Calculated properties

Crystal, Symmetry, Case, Functional, Mean atomic volume [Å³/atom], experiment
NbN, Fm-3m, -, RPBE, 10.9, volume 10.52 Å³/atom (diffraction)
ZnO, F-43m, -, r²SCAN+D3(BJ), 11.6, "ZnO (P63mc): volume 11.90 Å³/atom (293 K, diffraction)"
tetragonal W-Re compound W7Re, P-4m2, -, r²SCAN, 16.0, -
4H-SnS2, -, -, PBE+D3(BJ), 22.6, -
orthorhombic Gd3 Ge1 Rh1 Si1, Pnma, -, PBE+U, 23.7, -
B6P, R-3m, -, PBE+D3, 8.9, -
tetragonal Hf1 Nb1 O8 Si2, I-4, -, SevenNet-0 (machine-learned potential), 9.8, -
NbV4Si3, I4/mcm, +3.6% biaxial strain in the (001) plane, r²SCAN, 14.3, -
monoclinic Zr2Ta5C7 (zirconium tantalum carbide), C2/m, -, GGA-PBEsol, 11.4, -
α-GaN, -, at 7.5 GPa, SevenNet-0 (machine-learned potential), 11.3, GaN (P63mc) at ambient pressure: volume 11.52 Å³/atom (diffraction)
CdHg2, P6/mmm, -, GGA-PBEsol, 22.8, -
B2 FeAl, -, -, MACE-MPA-0 (machine-learned potential), 11.7, volume 12.32 Å³/atom (diffraction)
tetragonal Sr2NbZrO6 (strontium niobium zirconium oxide), P4/mmm, -, SevenNet-l3i5 (machine-learned potential), 14.2, -
IrCuAl6, P-6m2, at 5 GPa, GGA-PBE, 15.0, -
trigonal Al4 In2 N3 Sb3, P3m1, at 6 GPa, rVV10+SOC, 18.2, -
hexagonal ordered Pd2Ge0.5Si0.5, P-6m2, -, r²SCAN, 14.5, -
monoclinic TiSnTe4 (titanium tin telluride), P2/m, -2% uniaxial strain along [010], PBE+D3(BJ), 28.4, -
hexagonal ordered W0.25Mo0.75Se2, P-6m2, -0.5% uniaxial strain along [1-100], PBE+D3(BJ), 19.7, -
orthorhombic Al1 B1 N2, Pmm2, at 1 GPa, LDA, 10.7, -
trigonal PbSn2C3 (lead tin carbide), P3m1, -2% uniaxial strain along [0001], PBE+D3, 16.8, -
4H-Ge, -, -1.5% biaxial strain in the (0001) plane, rSCAN, 22.4, "unstrained Ge (Fd-3m): volume 22.63 Å³/atom (298 K, diffraction)"
rhombohedral HfNbO4 (hafnium niobium oxide), R-3m, -, SevenNet-0 (machine-learned potential), 10.8, -
dhcp Pd, P63/mmc, -, PET-OMat-S (machine-learned potential), 15.4, Pd (Fm-3m): volume 14.71 Å³/atom (diffraction)
cubic InF3 (indium fluoride), Pm-3m, -, revPBE, 18.7, InF3 (R-3c): volume 15.19 Å³/atom (diffraction)